Simulation summary

At the DFT (PBEsol) level, the (111) surface of fluorite-type PtAl2 (Fm-3m) (6.8 Å film) shows a surface energy σ of 1.32 J/m2. At the SevenNet-0+D3(BJ) (machine-learned potential) level, rhombohedral Cl2 N2 Nb1 Sb1 (R3m, no. 160) (remark: without LO-TO splitting) shows a maximum zone-center phonon frequency (no LO-TO splitting) of 542 cm^-1. At the PBE+D3(BJ) level, a 2D form of rhombohedral Sc2 Te3 (R-3m, no. 166) (3-layer stack) shows an E_vac − E_CBM of 4.88 eV. According to MACE-MPA-0 (machine-learned potential), monoclinic Cl4 Ti1 (C2/c, no. 15) (remark: doubtful: it includes the strain energy of another functional's geometry) has a formation energy per atom of -1.66 eV atom⁻¹. At the r2SCAN meta-GGA level, Bi substituting for Sn in rock-salt SnP (Fm-3m) (1 in 16) (remark: doubtful) shows a ΔE_sub of 0.33 eV. According to vdW-DF-cx, a neutral S vacancy (next to 3 Nb) in NbWS2Se2 (P3m1) (24-atom cell, from the pure elements) (remark: doubtful: it includes the strain energy of another functional's geometry) has a formation energy E_f of 3.30 eV. According to PET-OMat-S (machine-learned potential), orthorhombic In4 Ni1(110) surface (Ccce, no. 68) (8.2 Å thick) has a surface energy σ of 0.53 J/m2. At the DFT (PBE) level, HfSn2GeO8 (Imm2) shows a unit-cell edge length a of 6.719 angstrom, a unit-cell parameter b of 6.745 angstrom and a lattice parameter c of 6.322 angstrom. At the DFT (PBE) level, orthorhombic Ge1 Hf1 Te4(110) surface (Cmc2_1, no. 36) (11.5 Å thick) shows an E_vac − E_VBM of 4.76 eV. At the DFT (PBE) level, a sheet of Ga2TeSe (remark: doubtful: the cell and its end members may not have kept one structure) shows a mixing enthalpy ΔH_mix with respect to GaSe and GaTe in the same 2D structure of 8.590 meV/atom. In experiments on MoSe2 (P63/mmc), the formation enthalpy is -234.4 kJ/mol (298 K, fluorine combustion calorimetry). At the PBE+D3(BJ) level, 3R-MoSe2 shows a formation energy per atom of -0.68 eV atom⁻¹. According to DFT (PBEsol), the (010) surface of Hf3TiN2 (Amm2) (11.2 Å film) has a surface energy σ of 2.58 J/m2. At the DFT (PBE) level, hexagonal As1 Li3(11-20) surface (P6/mmm, no. 191) (6.8 Å thick) shows a surface energy σ of 0.55 J/m2. At the PET-OMat-S (machine-learned potential) level, orthorhombic Ag1 Co1 Sn2(100) surface (Pmn2_1, no. 31) (3.9 Å thick) shows a surface energy σ of 0.57 J/m2. According to DFT (PBEsol), tetragonal As2 In3 Sb1(100) surface (I-4m2, no. 119) (4.4 Å thick) has an E_vac − E_VBM of 4.87 eV. At the PBE+D3(BJ) level, neutral interstitial tin in monoclinic Se4 Sn1 Ta1 (P2/m, no. 10) (24-atom supercell, referenced to the pure elements) shows a formation energy E_f of 0.36 eV. At the PET-MAD-S 1.6 (machine-learned potential) level, Sn2AuAg4In5 (Cm) shows a volume of 22.4 Å3/atom. According to DFT (PBEsol), a neutral Cu interstitial in SnC (R3m) (32-atom cell) has a density of electronic states g(E) within roughly 0.4 eV on either side of the Fermi level of 0.135 states/eV per atom. According to AM05, L11 PtCu has a density of electronic states g(E) within roughly 0.2 eV on either side of the Fermi level of 0.452 states/eV per atom and an average vF of 7.096 10⁵ m/s. At the DFT (PBE) level, tetragonal As2 Ba1 Co1 Ni1 (I-4m2, no. 119) shows a volume of 20.2 Å3/atom. At the DFT (PBEsol) level, a slab cut parallel to the (010) plane of B2 Co1 Fe1 (slab thickness of about 8 Å, indexed in the ordered cell, Fe atoms nearest the surface replaced with Mn) shows a density of electronic states g(E) within roughly 0.2 eV on either side of the Fermi level of 0.693 states/eV per atom, a spin polarization P close to the Fermi level of -18.62 % and a highest spin moment of any atom of 2.748 μ_B. At the optB88-vdW level, a calcium substitutional on sodium (site 4 of 6) in monoclinic N3 Na3 W1 (Cc, no. 9) (1 out of 12) shows a calculated largest gap near EF of 1.506 eV and a calculated HOMO-LUMO gap of 0.000 eV. At the DFT (PBE) level, neutral interstitial aluminum in trigonal Al2 As3 Ga1 (P3m1, no. 156) (36-atom supercell, referenced to the pure elements) (remark: doubtful) shows a formation energy E_f of 2.73 eV. In experiments on GaSe (P63mc), the band gap is 3.5 eV (film, 1 layer, 77 K, scanning tunnelling spectroscopy). According to PBE0@PBE, a 2D form of δ-GaSe (thickness 1 layer) has a calculated min. direct gap of 3.651 eV. At the r²SCAN+D3(BJ) level, a sheet of SnPt2S2Se4 (C2) (1 layer) (remark: doubtful) shows a me* of 0.81 mₑ. According to HSE06 hybrid DFT, orthorhombic Lu2 N3 Y1(010) surface (Immm, no. 71) (4.8 Å thick) has a calculated bandgap of 1.60 eV. According to DFT (PBE), rhombohedral Co1 Fe4(10-11) surface (R-3m, no. 166) (4.2 Å thick) (remark: doubtful) has a work function of 4.85 eV. According to r2SCAN meta-GGA, a neutral Ge-on-Si antisite (site 4 of 7) in Sn2GeSi7 (Imm2) (30-atom cell) has a mean outward NN displacement Δr around the defect of 0.038 angstrom and a largest displacement of a host atom of 0.040 angstrom. According to DFT (PBE), a magnesium substitutional on lithium (site 4 of 5) in monoclinic Cl2 Li5 P1 (P2/m, no. 10) (1 out of 20) has a calculated largest gap near EF of 0.830 eV and a calculated HOMO-LUMO gap of 0.064 eV. According to revPBE, a germanium substitutional on silicon (next to 2 Mo, 5 Si and 3 W) in monoclinic Mo1 Si4 W1 (P2_1/m, no. 11) (1 out of 16) (remark: doubtful: it includes the strain energy of another functional's geometry) has a ΔE_sub of 0.70 eV. At the DFT (PBEsol) level, Si2CGe (P3m1) shows a unit-cell edge length a of 3.422 angstrom and a lattice parameter c of 5.962 angstrom. According to r2SCAN meta-GGA, a nitrogen substitutional on carbon (site 5 of 5) in trigonal C5 Mo1 Si4 (P3m1, no. 156) (N doping level: 5%) has a density of electronic states g(E) within roughly 0.4 eV on either side of the Fermi level of 0.238 states/eV per atom.